DFT results

1. Cu2O (Pn-3m): DFT-HSE06 computed band gap 2.13 eV; vs experimental value: band gap 2.17 eV (cuprite)
2. Fe3CoNi8 (Pmmm): PET-OMat-S (machine-learned potential) volume 11.0 Å³ per atom
3. diamond (C), +0.5% biaxial strain parallel to (111): non-SCC DFTB (tight binding) lowest optical phonon at the zone centre (negative if imaginary) 1338 cm⁻¹
4. orthorhombic indium iodide (InI) (Cmcm, no. 63): PET-MAD-S 1.6 (machine-learned potential) volume 37.2 Å³ per atom; vs experimental value: volume 37.20 Å³/atom (diffraction)